Calculations on bismuthinite (Bi2S3) [Pnma, orthorhombic] (-3% strain along [001], no Poisson relaxation) with vdW-DF-cx yield a computed VBM–CBM gap of 1.26 eV. Measurements on unstrained Bi2S3 (Pnma) find a band gap of 1.3 eV (direct).

Calculations on IrCu4 [Immm] with SevenNet-l3i5 (machine-learned potential) yield an E_form of 0.10 eV/atom.

Calculations on tetragonal ZnCN2 [I-42d, tetragonal] with GGA-PBEsol yield an a of 8.783 Å, a c of 5.409 Å, a calculated density of 3.356 g cm⁻³ and a nearest-neighbor distance averaged over all atoms of 1.416 Å. Measurements on ZnCN2 (I-42d) find a = 8.805, c = 5.433 Å (293 K, diffraction).

With GGA-PBEsol, we obtain for trigonal CoAg4Cu3 [P3m1, trigonal] ((10-10) in-plane biaxial strain of -1.5%) a DOS near EF (about ±0.2 eV) of 0.503 states/eV per atom, a near-EF spin polarization of -42.24 %, a highest spin moment of any atom of 1.754 μ_B, an E_strain of 3.758 meV per atom and a mean in-plane stress (negative in compression) of -2.926 GPa.

With r2SCAN meta-GGA, we obtain for trigonal CaTcF6 [P312, trigonal] (remark: doubtful: the average over energy may be far from the value at the Fermi level itself, and can even change the other way) a DOS near EF (about ±0.2 eV) of 2.021 states/eV per atom.

Calculations on tetragonal Li4PtO4 [I4/m, tetragonal] with r2SCAN meta-GGA yield a calculated density of 5.375 g cm⁻³, a nearest-neighbor distance averaged over all atoms of 1.938 Å and a mean bond length between the Pt site and its 4 nearest neighbours of 1.932 Å.

Calculations on trigonal InGa2Al3As6 [P3m1, trigonal] (uniaxially strained by +0.8% along [11-20]) with DD-r²SCANH yield a computed direct band gap of 1.354 eV.

Calculations on cubic TaNbWMo [P-43m, cubic] with HSE06 hybrid DFT yield a DOS near EF (about ±0.4 eV) of 0.631 states/eV per atom.